Q: What does DFT (r2SCAN) give for orthorhombic La2NiN [#63]?
A: The mean atomic volume is 20.5 Å³ per atom.

Task: estimate the DFT (r2SCAN) result for monoclinic Ba2Ni5Si4 [#12].
Answer: mean atomic volume 18.3 Å³ per atom

Q: What does DFT (r2SCAN) give for monoclinic Rh3Ge5 [#14]?
A: The mean atomic volume is 16.3 Å³ per atom.

Task: estimate the DFT (r2SCAN) result for Lu2MgS4 thiospinel.
Answer: mean atomic volume 23.4 Å³ per atom
Measurements on it find a volume of 23.44 Å³/atom (diffraction).

Task: estimate the HSEsol result for chalcopyrite MgSiAs2 [#122].
Answer: mean atomic volume 23.0 Å³ per atom

Q: What does DFT (r2SCAN) give for tetragonal Ba2HfO4 [#139]?
A: The mean atomic volume is 16.7 Å³ per atom.

Q: What does DFT (r2SCAN) give for hexagonal Sc2ZnS [#194]?
A: The mean atomic volume is 19.3 Å³ per atom.

Task: estimate the DFT (r2SCAN) result for rhombohedral Sc4Ru3Ga [#166].
Answer: mean atomic volume 16.8 Å³ per atom